DFT results

orthorhombic BiTaO4, structure relaxed at the r²SCAN level
functional: an optimally tuned hybrid with spin-orbit coupling
calculated E_gap: 4.58 eV
experimental value: BiTaO4 (phase not stated): band gap = 2.7 eV

MnGeO3 (#61)
functional: SCAN
remark: in its own antiferromagnetic order
net magnetic moment μ: 0.00 μB/atom

ZrCl4 (#13)
functional: MS2
volume per atom: 31.0 Å³ per atom
experimental value: volume = 27.82 Å³/atom (diffraction)

DyCuGe (P63mc)
functional: LAK
longitudinal velocity of sound: 4.34 km/s
shear-wave speed: 2.54 km/s
θ_Debye: 307 K

avicennite (Tl2O3)
functional: rVV10
volume per atom: 15.8 Å³ per atom
experimental value: volume = 14.65 Å³/atom (diffraction)

Na2Ti2As2O (I4/mmm)
functional: r2SCAN0
θ_Debye: 425 K

WAl4 (#8)
functional: RPBE
lattice parameter along the a axis: 5.309 angstrom
unit-cell parameter b: 17.924 angstrom
unit cell dimension c: 5.273 angstrom
lattice angle β: 100.00 °

GaF3 (R-3c)
functional: r2SCAN
calculated E_gap: 6.10 eV
experimental value: band gap = 9.8 eV